[WC] Cd2Al3CrS8 in R-3m (remark: doubtful: it includes the strain energy of another functional's geometry): formation energy = -0.98 eV per atom
[SevenNet-0+D3(BJ) (machine-learned potential)] Sn2GeSe6 in P-31m: formation energy = -0.36 eV per atom
[GGA-PBEsol] ZrSnH3 in Cmcm (remark: doubtful: it includes the strain energy of another functional's geometry): formation energy = -0.29 eV per atom
[GGA-PBEsol] Pd2Si in P-62m (remark: doubtful: it includes the strain energy of another functional's geometry): formation energy = -0.72 eV per atom; vs measured: formation enthalpy = -240.2 kJ/mol
[GGA-PBE] Ba2SnGe5 in Amm2 (remark: doubtful: it includes the strain energy of another functional's geometry): formation energy = -0.38 eV per atom
[PBE+D4] As4P3I3 in Cm, two-dimensional structure, 1-layer (remark: doubtful: it includes the strain energy of another functional's geometry): formation energy = -0.01 eV per atom
[LDA] BaSrF4 in R-3m (remark: doubtful: it includes the strain energy of another functional's geometry): formation energy = -4.09 eV per atom
[GGA-PBEsol] MoC in F-43m: formation energy = 0.46 eV per atom; vs measured: MoC (phase not stated): formation enthalpy = -28.5 kJ/mol (298.15 K)
[PBE+D3(BJ)] Ba2CaPbO in P4/mmm: formation energy = -1.45 eV per atom
[GGA-PBE] ZrTiSi2 in Pmn21 (remark: doubtful: it includes the strain energy of another functional's geometry): formation energy = -0.83 eV per atom
[SevenNet-l3i5 (machine-learned potential)] Hf4Ni7Ge6 in Im-3m: formation energy = -0.65 eV per atom
[MACE-MPA-0 (machine-learned potential)] 3R-NbS2 in R3m, sheet, 1 layer (remark: doubtful: it includes the strain energy of another functional's geometry): formation energy = -1.02 eV per atom
[rVV10] GeAlAsSe in P4/mmm (remark: doubtful: it includes the strain energy of another functional's geometry): formation energy = -0.18 eV per atom
[LDA] RuCo2 in C2/m (remark: doubtful: it includes the strain energy of another functional's geometry): formation energy = 0.13 eV per atom
[PET-OMAD-S (machine-learned potential)] In4AlAs4Sb in I-4: formation energy = -0.21 eV per atom
[SevenNet-0+D3(BJ) (machine-learned potential)] ilmenite-type LiNbO3 in R-3: formation energy = -2.51 eV per atom; vs measured: LiNbO3 (rhombohedral, R3c): formation enthalpy = -1342 kJ/mol (powder, 298 K, oxide melt solution calorimetry with thermochemical cycle)
[LDA] Zn3Cd2S4Se in Cm (remark: doubtful: it includes the strain energy of another functional's geometry): formation energy = -0.74 eV per atom
[PBE+D3(BJ)] NbS2Cl2 in C2/m, two-dimensional structure, 1-layer: formation energy = -1.12 eV per atom
[GGA-PBE] CdMnS2 in Pmn21: formation energy = -0.60 eV per atom
[GGA-PBEsol] SiGe in R-3m: formation energy = 0.02 eV per atom
[SevenNet-0 (machine-learned potential)] NaAg3Li4S4 in P-43m: formation energy = -0.79 eV per atom
[SevenNet-0 (machine-learned potential)] palladium(II) selenite in P21/m, two-dimensional structure, 1-layer (remark: doubtful: it includes the strain energy of another functional's geometry): formation energy = -0.62 eV per atom
[WC] Sc4In2GaAlN8 in Cm: formation energy = -1.35 eV per atom
[WC] vacancy-ordered double perovskite rubidium hexachlorotitanate(IV): formation energy = -2.01 eV per atom; vs measured: formation enthalpy = -1767 kJ/mol, or -2.035 eV/atom